First-principles data

HSE06 hybrid DFT gives HfMn3P2 [I4mm] a calculated energy gap of 0.00 eV.
GGA-PBEsol predicts that SrLi2SiTe4 [I-42m] (+0.8% biaxial strain in the (001) plane) has a calculated energy gap of 0.46 eV.
In the lab, Mg2SiO4 (Pnma) shows an optical gap of 8.4 eV (optical absorption and reflectivity). RS-DDH predicts that Mg₂SiO₄ [Fd3̄m] has a calculated energy gap of 8.64 eV.
HSE12s predicts that Zr7Au [P4/mmm] has a calculated energy gap of 0.00 eV.
As measured, unstrained MoP (P-6m2) has a band gap of 0 eV (a metal, no gap). HSE06 hybrid DFT predicts that MoP [P6̄m2] (+1.6% uniaxial strain along [1-100]) has a calculated energy gap of 0.00 eV.
TM predicts that CsLiCdTe2 [I-4m2] has a calculated energy gap of 1.86 eV.
r²SCAN+rVV10 gives Zr3STe5 [P3m1] a calculated energy gap of 0.00 eV.
As measured, CuSrO2 (Cmcm) has an optical gap of 1.42 eV (roughly, for light polarised along the Cu–O chains, at 300 K, by optical absorption and photoreflectance, on a single crystal). DFT-LDA gives tetragonal CuSrO₂ (+1.5% uniaxial strain along [100]) a calculated energy gap of 0.00 eV.
HSE06 hybrid DFT predicts that Ta₃WSe₄Te₄ [P3m1] has a calculated energy gap of 0.00 eV.
GW (G0W0@r²SCAN) predicts that Ba₂NH [P3̄m1] has a calculated energy gap of 2.31 eV.
Experiment gives unstrained CdSe (zincblende, F-43m) a band gap of 1.7 eV (300 K). DFT-LDA gives zinc blende CdSe [F4̄3m] (-3% uniaxial strain along [111]) a calculated energy gap of 0.21 eV.
r2SCAN meta-GGA gives AuLaS₂ [C2/m] a calculated energy gap of 1.88 eV.
HISS predicts that ZrLu₂P₃ [I4/mmm] has a calculated energy gap of 0.00 eV.
HSE06 hybrid DFT gives LiYS2 [I41/amd] a calculated energy gap of 2.95 eV.
optB88-vdW predicts that In2Ga2As3Sb [P3m1] (at 1 GPa) has a calculated energy gap of 0.00 eV.
DFT-LDA gives Ta2NbAsP2 [Amm2] (-3% uniaxial strain along [001]) a calculated energy gap of 0.00 eV.
HSE06 hybrid DFT predicts that YPb2SbO6 [C2/m] (+3% shear strain between [001] and [010]) has a calculated energy gap of 3.38 eV.
DFT-LDA predicts that MgBeSe₂ [C2] has a calculated energy gap of 2.62 eV.
M06 predicts that double perovskite TaLa₂NaO₆ has a calculated energy gap of 6.57 eV.
HSE06 hybrid DFT predicts that Sc4Au3In [R-3m] (at 3 GPa) has a calculated energy gap of 0.00 eV.
LMBJ predicts that Hf₂N₂Se [P6₃/mmc] (+1.5% biaxial strain in the (0001) plane) has a calculated energy gap of 1.53 eV.
r²SCAN+D3(BJ) gives Bi₂AuK₄Rb [R3̄m] a calculated energy gap of 0.76 eV.
r²SCAN0 gives PbCdSTe [Pmm2] a calculated energy gap of 1.19 eV.
rVV10 predicts that ordered Sn₀.₇₅Ge₀.₂₅Se [Pm] (-0.75% uniaxial strain along [010]) has a calculated energy gap of 0.53 eV.
r²SCAN+SOC gives GaZn₃Hf₂ [Pmm2] a calculated energy gap of 0.00 eV.
optB88-vdW predicts that PbHgCl₆ [R3̄] (on the lattice of HgSnCl6) has a calculated energy gap of 0.51 eV.
As measured, unstrained VLuO4 (I41/amd) has a band gap of 3.8 eV (single crystal). TPSSh predicts that scheelite-type VLuO₄ [I4₁/a] (+1.2% biaxial strain in the (110) plane) has a calculated energy gap of 3.51 eV.
HSE06 hybrid DFT predicts that ordered Si₀.₅Sn₀.₂₅Ge₀.₂₅ [Cc] (-1% uniaxial strain along [001]) has a calculated energy gap of 0.88 eV.
PBEsol+DMFT predicts that VCr3 [Immm] has a calculated energy gap of 0.00 eV.
Experimentally, unstrained MgGeO3 (Pbca) has an optical gap of 5.68 eV (polycrystal, 295 K, diffuse reflectance). mBJ predicts that ilmenite-type MgGeO₃ [R3̄] (-3% biaxial strain in the (10-10) plane) has a calculated energy gap of 6.40 eV.
HISS predicts that Ga₂ZnGeO₆ [P3̄m1] has a calculated energy gap of 2.12 eV.
HSE06 hybrid DFT predicts that ordered Zn₂Se₀.₅S₀.₅Po [I4̄] (+3% uniaxial strain along [110], other dimensions held) has a calculated energy gap of 1.09 eV.